{"formula": "ordered Mg₀.₅Cd₀.₅Se", "sg": "P3m1", "xc": "r²SCAN", "hole mass (harmonic mean over directions) [m_e]": 0.432}
{"formula": "magnesium lutetium oxide (MgLu₂O₄)", "sg": "I4/mmm", "case": "lattice fixed to that of MgLa₂O₄", "xc": "GGA-PBE", "hole mass (harmonic mean over directions) [m_e]": 1.273}
{"formula": "ordered Ge₀.₂₅Si₀.₇₅", "sg": "Pmn2₁", "case": "-0.75% equibiaxial strain in (001)", "xc": "GFN1-xTB (tight binding)", "hole mass (harmonic mean over directions) [m_e]": 0.258, "energy relative to the unstrained cell [meV/atom]": 1.008, "mean in-plane stress, positive in tension [GPa]": -0.964}
{"formula": "Li4AsH", "sg": "I41/a", "xc": "WC", "hole mass (harmonic mean over directions) [m_e]": 0.878, "shear modulus (Hill average) [GPa]": 11.97, "Young's modulus (Hill average) [GPa]": 31.59, "elastic constant C11 [GPa]": 40.72, "elastic constant C12 [GPa]": 23.35}
{"formula": "ScNbO4", "sg": "P-4m2", "xc": "GGA-PBE", "hole mass (harmonic mean over directions) [m_e]": 1.278}
{"formula": "silver vanadium oxide (Ag₃VO₄)", "sg": "C2/c", "case": "+3% (001) biaxial strain, out-of-plane dimension fixed", "xc": "GGA-PBEsol", "hole mass (harmonic mean over directions) [m_e]": 1.185, "energy relative to the unstrained cell [meV/atom]": 7.327, "mean in-plane stress, positive in tension [GPa]": 2.808}
{"formula": "ordered Ge₀.₅Si₂.₅N₄", "sg": "Pm", "case": "+0.8% equibiaxial strain in (010)", "xc": "DFT-LDA", "hole mass (harmonic mean over directions) [m_e]": 1.118, "energy relative to the unstrained cell [meV/atom]": 2.180, "mean in-plane stress, positive in tension [GPa]": 4.282}
{"formula": "Ge₂CO₆", "sg": "C2", "xc": "r²SCAN", "hole mass (harmonic mean over directions) [m_e]": 3.484, "shear modulus (Hill average) [GPa]": 44.50, "Young's modulus (Hill average) [GPa]": 112.9, "Poisson's ratio (Hill average)": 0.269, "longitudinal speed of sound in a polycrystal [km/s]": 5.778}
{"formula": "lanthanum nickel oxide (La₂NiO₄)", "sg": "Fmmm", "case": "[110]–[001] shear strain: +1.5%", "xc": "GGA-PBE", "remark": "doubtful", "hole mass (harmonic mean over directions) [m_e]": 0.530}
{"formula": "Ca-Mg-Bi compound CaMg₂Bi₂", "sg": "P-3m1", "xc": "LDA (VWN)", "hole mass (harmonic mean over directions) [m_e]": 0.080, "measured": "hole mass = 0.46 m_e (single crystal, density-of-states mass from room-temperature Seebeck and Hall data)"}
{"formula": "ordered ZnS₀.₂Te₀.₈", "sg": "R3m", "xc": "GGA-PBEsol", "hole mass (harmonic mean over directions) [m_e]": 0.195}
{"formula": "Sc2InAlN4", "sg": "C2/m", "case": "+4.5% shear strain between [100] and [010]", "xc": "GGA-PBE", "hole mass (harmonic mean over directions) [m_e]": 0.619, "energy relative to the unstrained cell [meV/atom]": 5.706, "shear stress [GPa]": 3.650}
{"formula": "GeO2", "sg": "Pccn", "case": "+4.5% biaxial strain in the (001) plane, other dimensions held", "xc": "r²SCAN", "hole mass (harmonic mean over directions) [m_e]": 2.939, "energy relative to the unstrained cell [meV/atom]": 38.75, "mean in-plane stress, positive in tension [GPa]": 8.751}
{"formula": "LiAsO₂", "sg": "P4mm", "xc": "GGA-PBE", "remark": "doubtful", "hole mass (harmonic mean over directions) [m_e]": 0.977}
{"formula": "2H-AlN", "case": "uniaxially strained by -0.8% along [0001]", "xc": "revPBE", "hole mass (harmonic mean over directions) [m_e]": 0.673}
{"formula": "8H-ZnS", "sg": "P6₃mc", "case": "pressure: 2 GPa", "xc": "GGA-PBEsol", "hole mass (harmonic mean over directions) [m_e]": 0.393, "measured": "ZnS (phase not stated) at ambient pressure: hole mass = 0.57 m_e (average weighted mass)"}